Compound	Space group	Functional	Computed band gap Eg [eV]	measured
V₂Nb₄CN	P3̄m1, #164	HSE06	0.00	-
MnTa₂Ti	P4/mmm, #123	HSE06	0.00	-
CdPbSSe	P6₃mc, #186	HISS	2.08	-
HgI	I4/mmm, #139	GW (G0W0 from HSE06)	2.05	band gap = 2.37 eV (at 300 K, by optical absorption, on a single crystal)